Computed values

compound & symmetry & theory & result & experiment \\
\hline
ordered Sr$_{0.5}$Ca$_{0.5}$O & I4$_{1}$/amd & HSE06 & computed energy gap 5.01 eV & - \\
ZnGaAsTe & Cc & r2SCAN+rVV10 & total magnetic moment per atom 0.00 μ_B/atom & - \\
CdSb$_{2}$S$_{3}$I$_{2}$ & C2/m & r2SCAN+D4 & minimum splitting between the top two valence bands near the VBM 0.05 eV; hole effective mass in the lightest direction 0.30 m₀; energy separation to the next band at the valence band maximum 0.25 eV; in-plane electron effective mass anisotropy ratio (max/min) 13.5; smallest principal electron effective mass in the layer plane 0.17 m₀ & - \\
RbCuSe & P4/nmm & r²SCAN & computed minimum direct band gap 0.64 eV & - \\
BiClF$_{2}$ & Cm & vdW-DF-cx & computed energy gap 3.89 eV & - \\
thallium monoselenide & P$\bar{3}$m1 & r²SCAN & volume per atom 27.6 Å³ per atom & TlSe (I4/mcm): volume 28.02 Å³/atom (diffraction) \\
Na$_{2}$Sn$_{2}$S$_{3}$ & C2/m & a calculation of effective masses (r2SCAN on HSE06+D3's structure, without spin-orbit coupling) & hole effective mass in the lightest direction 0.51 m₀; maximum eigenvalue of the hole effective-mass tensor 2.62 m₀; energy separation to the next band at the valence band maximum 1.15 eV; minimum CB to CB+1 separation ΔE$_{min}$ around the CBM 1.02 eV; minimum splitting between the top two valence bands near the VBM 0.61 eV; energy separation between the CBM and the opposite-spin conduction band edge 0.00 eV & - \\
Nb$_{3}$Sb$_{2}$Se$_{5}$ & I$\bar{4}$3m & the Wannier-Mott model (on r2SCAN's masses and permittivity) & Wannier exciton Bohr radius a$_{X}$ 22.5 Å; Wannier-Mott exciton binding energy 0.017 eV & - \\
TaVRe$_{2}$ & Fm$\bar{3}$m & r²SCAN & r2SCAN resistivity of a square wire of width 8 nm at 300 K 36.1 μΩ-cm & - \\
SrHgCl & P4/nmm & r2SCAN+rVV10 & volume per atom 27.5 Å³ per atom & - \\
NaReP$_{2}$ & P6$_{3}$/mmc & r2SCAN+rVV10 & computed Kane parameter E$_{p}$ for the transition across the lowest direct bandgap 2.31 eV & - \\
NaAlSe$_{2}$ & Fdd2 & HSE06 & computed energy gap 3.63 eV & - \\